Calculated properties

compound	space group	theory	remark	atomic volume [A^3/atom]	lab value
Co₂CuSn₄	C2/m, monoclinic	PBEsol	-	18	-
Ag₆NbSbSe₆Te₂	R3m, rhombohedral	PBEsol	-	31	-
Cs₂CeI₆	P3̄m1, trigonal	SevenNet-l3i5 (machine-learned potential)	-	54	-
MgLu2TiO6	P21/c	PBEsol	-	11	-
AlGa₂B₃N₆	P31m, trigonal	PET-OMat-S (machine-learned potential)	-	9	-
Cs₂ThI₆	Fm3̄m, cubic	r2SCAN	-	50	-
TiCo₂Al₃	P4/mmm, tetragonal	r2SCAN	-	13	-
LaAuIn₃	Fmm2, orthorhombic	r2SCAN	-	25	-
V₄CuTe₈	F4̄3m, cubic	PET-OMat-S (machine-learned potential)	-	25	-
BaSr3O4	Amm2	MACE-MPA-0 (machine-learned potential)	-	25	-
CeYAg₄In₂	P4/mmm, tetragonal	PBEsol	-	21	-
CuAuO₂	P2₁/m, monoclinic	rev-vdW-DF2	-	13	-
ordered Zn₂Si₀.₅Ge₀.₅O₄	I4̄, tetragonal	HSE06	-	12	-
Cs₅AgO₂Te	P4/mmm, tetragonal	SevenNet-l3i5+D3(BJ) (machine-learned potential)	-	39	-
Co₅Pd₂	C2/m, monoclinic	r2SCAN	-	12	-
hexagonal LaBr3	P63/m	MACE-MPA-0+D3(BJ) (machine-learned potential)	-	31	volume = 30.98 Å³/atom (diffraction)
IrCo₇Ni₂	C2/m, monoclinic	PBEsol	-	11	-
Sc₅RhAg₄	P4/mmm, tetragonal	r2SCAN	-	19	-
UAu₂Al₂	Cmme, orthorhombic	r2SCAN	not the ground state; doubtful	20	-
Ba₂SrMnS₄O₂	I4/mmm, tetragonal	SevenNet-l3i5 (machine-learned potential)	-	23	-
Ni₆Zn₂C	Fm3̄m, cubic	r2SCAN+rVV10	-	10	-
Pb₄CdSe₂Te₃	Cm, monoclinic	PET-OMat-S (machine-learned potential)	-	32	-
Fe4Co3Mn	Pmmm	PBEsol	-	11	-
Ag₂TeI₆	R3̄, rhombohedral	r2SCAN+rVV10	-	36	-
BaAg₄Zn₄	I4/m, tetragonal	r2SCAN	-	21	-
AuAl₈	I4/mmm, tetragonal	EAM (force field)	-	17	-
AgInTe2	Pmn21	r2SCAN	-	34	AgInTe2 (I-42d): volume = 33.02 Å³/atom (diffraction)
HfTa₃Sb₄	R3, rhombohedral	r2SCAN	-	20	-
cubic CaSiO3 perovskite	Pm-3m	rigid-ion Morse (force field)	-	10	CaSiO3 (P-1): volume = 13.36 Å³/atom (diffraction)
Ta₆C₅N	Amm2, orthorhombic	r2SCAN	-	12	-
AuCu₄Ag₂In₂	C2/m, monoclinic	HSE06	-	16	-
Mg₃RuPd₂In₃	P6̄2m, hexagonal	HISS	-	18	-